Simulation summary

Compound & Symmetry & Functional & Result & measured \\
\hline
B2 AgMg & Pm$\bar{3}$m & LAK & formation energy from the elements -0.09 eV per atom & formation enthalpy = -36.9 kJ/mol (at 273 K, by solution calorimetry) \\
Ba$_4$Ga$_4$Se$_{12}$Sn & P$\bar{4}$2$_1$c & optB86b-vdW & computed band gap 1.31 eV & band gap = 2.16 eV (tetragonal) \\